Na4SnSe4 [P-421c, #114] by r2SCAN+rVV10 → volume per atom 26.4 Å³/atom
Al2SnO4 [Ama2, #40] by r2SCAN+rVV10 → volume per atom 13.8 Å³/atom
PbICl (lead chloride iodide) [Pnma, #62] by DFT-r2SCAN → volume per atom 32.6 Å³/atom
La2AsH3 [P-3m1, #164] by DFT-r2SCAN → volume per atom 17.0 Å³/atom
CsNb2CSe2 [P4/mmm] by r2SCAN+rVV10 → volume per atom 23.1 Å³/atom
BaAc2PdO5 [P4/mbm, #127] by DFT-r2SCAN → volume per atom 16.8 Å³/atom
LiIn(CO3)2 [R-3, #148] by DFT-HSE06 → volume per atom 10.1 Å³/atom
BiOF (bismuth oxyfluoride) [R-3m, #166] by DFT-r2SCAN → volume per atom 15.5 Å³/atom; vs measured: BiOF (P4/nmm): volume = 14.57 Å³/atom (diffraction)
Li2SrOBr2 [Cmc21, #36] by DFT-r2SCAN → volume per atom 22.9 Å³/atom
LiCd2BrCl4 [R3m, #160] by r2SCAN+D4 → volume per atom 25.1 Å³/atom
Zr2AuH2 [I4/mmm, #139] by DFT-r2SCAN → volume per atom 13.5 Å³/atom
ScSiB [P-6m2] by DFT-r2SCAN → volume per atom 13.0 Å³/atom
Li2PtSe3 [C2/m, #12] by r2SCAN+rVV10 → volume per atom 18.9 Å³/atom
ordered Na0.5Li0.5Hg [P4/mmm, #123] by DFT-r2SCAN → volume per atom 21.3 Å³/atom
Cs2HfTe3 [C2/m, #12] by r2SCAN+rVV10 → volume per atom 47.6 Å³/atom
GeSi [Pmma] by DFT-r2SCAN → volume per atom 21.4 Å³/atom
Ca2WO2N2 [Imma, #74] by DFT-r2SCAN → volume per atom 14.1 Å³/atom
VO(AsO4) (vanadyl arsenate) [P4/n, #85] by DFT-r2SCAN → volume per atom 11.9 Å³/atom; vs measured: VO(AsO4) (P21/c): volume = 11.92 Å³/atom (298 K, diffraction)
LiAu2Ga [Fm-3m, #225] by DFT-r2SCAN → volume per atom 15.5 Å³/atom
Ni2Si5P7 [C2, #5] by DFT-r2SCAN → volume per atom 17.3 Å³/atom
LiSi8 [P-43m, #215] by DFT-PBEsol → volume per atom 18.3 Å³/atom
Sn2Re6Se11 [R-3c, #167] by DFT-r2SCAN → volume per atom 22.8 Å³/atom
Sr3SnS4 [Cmc21, #36] by DFT-r2SCAN → volume per atom 27.5 Å³/atom
La2NiGe2 [C2/m, #12] by DFT-r2SCAN → volume per atom 22.9 Å³/atom
Cs3Ag3As2 [R-3m, #166] by r2SCAN+rVV10 → volume per atom 32.1 Å³/atom
Cs2Na3(CN2)2(N3) [Cm] by DFT-r2SCAN → volume per atom 17.5 Å³/atom
VCrSi4 [Cmmm, #65] by DFT-r2SCAN → volume per atom 12.1 Å³/atom
ScNiAl4 [Cmcm, #63] by DFT-r2SCAN → volume per atom 16.0 Å³/atom
Li12Cu5Cl9 [Amm2, #38] by rev-vdW-DF2 → volume per atom 15.8 Å³/atom
Rb2K5MgSn [P-6m2, #187] by DFT-r2SCAN → volume per atom 68.8 Å³/atom
YZnAlSi [Pmm2] by DFT-r2SCAN → volume per atom 19.4 Å³/atom
TlV3O8 [Pc] by DFT-r2SCAN → volume per atom 18.2 Å³/atom; vs measured: TlV3O8 (P21/m): volume = 13.55 Å³/atom (diffraction)